Computed values

TbB₂C₂ [P4/mbm] by r2SCAN => electrical resistivity of a square nanowire 8 nm wide at 300 K (r2SCAN, with any SOC correction) 33.9 uOhm cm, Drude scattering time τ at 300 K 10.7 fs, phonon-limited resistivity at 77 K from the Ziman formula (r2SCAN, including any spin-orbit correction) 1.34 uOhm cm, r2SCAN plasma frequency 5.29 eV, phonon-limited TCR at 300 K (r2SCAN, including any SOC correction) 0.475 % per K, r2SCAN electrical resistivity anisotropy ratio (max/min, including any SOC correction) 1.03
Ag2Pd14Te9 [I4/m] by r²SCAN, from the optical spectrum => conduction-electron plasma energy 2.32 eV
Sn₂MnO₆ [P4₂/mnm] by HSE06 => calculated smallest valence-to-conduction band separation at the same k-point 2.97 eV, calculated band gap with SOC 2.47 eV
YAs₃S₆ [R3̄] by DEVSIM, from AMSET on HSE06's bands => I_on (n-type FET) 194 μA/μm
Zr2CuSi2 [C2/m], (001) surface by r2SCAN => E_vac − E_F 4.70 eV
TaO(PO4) [Pnma] by HSE06 => mean atomic volume 14.6 Å³ per atom; vs lab value: TaO(PO4) (P21/c): volume 14.08 Å³/atom (diffraction)
ScCa₂SbO₆ [P2₁/c] by r2SCAN => r2SCAN-BTE κ_l ∥ a at 300 K 6.70 W m-1 K-1, b-axis lattice thermal conductivity at 300 K from the Boltzmann transport equation with r2SCAN 6.68 W m-1 K-1, lattice contribution to the c-axis thermal conductivity at 300 K from Boltzmann transport theory at the r2SCAN level 7.21 W m-1 K-1, phonon MFP at 50% of cumulative κ_L at 300 K from the Boltzmann transport equation with r2SCAN 45.7 nm, κ_L (avg., isotopically pure, 300 K, r2SCAN-BTE) 6.96 W m-1 K-1, four-phonon contribution to the total scattering rate of heat-carrying phonons at 300 K (BTE, r2SCAN) 9.2 %
CdCu₂SiSeS₃ [Cm], (001) surface by r2SCAN (remark: may be polar) => surface energy per unit area 1.00 J/m²
FeCaOSe [Pnma], (013) surface by r2SCAN => surface energy per unit area 0.47 J/m²
monazite-type BiPO₄ [P2₁/c] by BSE on r²SCAN => linear dichroism in O K-edge XAS 2.80 Mb, BSE core-exciton binding energy of the first O K-edge peak 0.3 eV
rhombohedral Ca₃SiO₅, (101̄4) surface by r2SCAN => surface energy per unit area 1.16 J/m²
Heusler Co2ZrSn [Fm-3m], (111) surface by r2SCAN => surface energy per unit area 2.20 J/m²
Zn₃CdS₄ [P4̄3m] by r2SCAN => r2SCAN-BTE κ_l ∥ a at 300 K 14.98 W m-1 K-1, b-axis lattice thermal conductivity at 300 K from the Boltzmann transport equation with r2SCAN 14.98 W m-1 K-1, lattice contribution to the c-axis thermal conductivity at 300 K from Boltzmann transport theory at the r2SCAN level 14.98 W m-1 K-1, phonon MFP at 50% of cumulative κ_L at 300 K from the Boltzmann transport equation with r2SCAN 234.7 nm, κ_L (avg., isotopically pure, 300 K, r2SCAN-BTE) 15.75 W m-1 K-1, Γ_4ph/Γ_total of heat-carrying phonons (r2SCAN, 300 K) 18.6 %
Cu₃Ge [Pm3̄m] by r2SCAN => theoretical density 8.82 g cm⁻³, energy relative to the most stable decomposition products 34 meV per atom, atomisation energy per atom 3.86 eV/atom, Fermi-level density of states 0.30 per eV per atom
ScSb3Te6 [R-3m], temperature: 900, bands: hse06, doping: 19 by Boltzmann transport in two models of scattering (r²SCAN's bands fitted to HSE06's, with spin-orbit coupling) => two-signed thermopower at 900 K 183 uV/K
Rb3Mo2Br9 [P63/mmc] by r²SCAN+U+rVV10 => theoretical density 4.34 g cm⁻³, energy relative to the most stable decomposition products -44 meV per atom
filled skutterudite Os₄BaSb₁₂, (301) surface by r2SCAN => surface energy per unit area 1.02 J/m²
CaBi2Ta2O9 [Cmc21] by HSE06 => calculated smallest valence-to-conduction band separation at the same k-point 4.22 eV, theoretical density 8.46 g cm⁻³, energy relative to the most stable decomposition products -19 meV per atom
CoLi₄F₇ [F4̄3m] by r²SCAN+U => theoretical density 2.61 g cm⁻³, energy relative to the most stable decomposition products 42 meV per atom
Co₃U₂Si [P6₃/mmc] by r2SCAN => maximum magnetic moment on an individual atom 0.90 μB, J_s 0.00 T, abs(P(E_F)) 0.00 %
LiAlTe2 [I-42d] by HSE06 => κ_L along a at 300 K (HSE06, BTE) 6.65 W m-1 K-1, HSE06-BTE κ_l ∥ b at 300 K 6.65 W m-1 K-1, component of the lattice thermal conductivity tensor along c at 300 K (DFT-HSE06, BTE) 8.84 W m-1 K-1, Λ at κ_cum/κ_L = 0.5 (HSE06 phonon BTE, 300 K) 139.1 nm, isotropic average of κ_l at 300 K in the absence of isotopic disorder (HSE06 Boltzmann transport calculation) 7.66 W m-1 K-1, relative contribution of four-phonon processes to the scattering of heat-carrying modes at 300 K, from the Boltzmann transport equation with HSE06 14.5 %
Sn₆CsTe₈ [P3̄], (213̄1) surface by r²SCAN+rVV10 => surface energy per unit area 0.36 J/m²
InPtNd [P6̄2m] by r²SCAN, with independent particles => imaginary refractive index k of the film at 193 nm 1.83, film n at 193 nm 1.22
NaCu4S4 [P-3m1] by r2SCAN => theoretical density 4.46 g cm⁻³, energy relative to the most stable decomposition products 8 meV per atom, atomisation energy per atom 3.64 eV/atom, Fermi-level density of states 0.24 per eV per atom
Cr2GeO6 [P42/mnm] by r²SCAN+U => total magnetic moment per atom 0.44 μB/atom
WLu₂O₆ [P2/c] by TASK => calculated TASK band gap indirectness (E_dir − E_g) 0.00 eV
BiBa₃O [Pm3̄m], (110) surface by r2SCAN => E_vac − E_F 2.47 eV
TaCu₃Te₃S [R3m] by HSE06+D3 => calculated smallest valence-to-conduction band separation at the same k-point 2.31 eV, theoretical density 6.97 g cm⁻³, energy relative to the most stable decomposition products 56 meV per atom
La4Ga6O15 [Ima2] by r2SCAN => phonon MFP at 50% of cumulative κ_L at 300 K from the Boltzmann transport equation with r2SCAN 13.7 nm, four-phonon contribution to the total scattering rate of heat-carrying phonons at 300 K (BTE, r2SCAN) 26.6 %
GaCaN [P4/nmm], gap: HSE06, wavelength: 193, period: 100, width: 30, height: 150 by an index that was given by hand (remark: with an index that was given by hand) => extinction ratio of the wire-grid polariser at a wavelength of 193 nm 15.7 dB, wire-grid transmission for the passed polarisation at 193 nm 27 %, film n at 193 nm 1.35, imaginary refractive index k of the film at 193 nm 1.82
Li2Ni12P7 [P-6] by r²SCAN+rVV10 => spectral bandwidth of optical hyperbolicity 0.00 eV, chroma √(a*² + b*²) 8, L* value 78, a* value -3, CIELAB b* 7, plasma energy (minimum over polarisation directions) 2.32 eV
Ni₇Re [Fm3̄m] by r2SCAN => G-modulus 95 GPa, E 252 GPa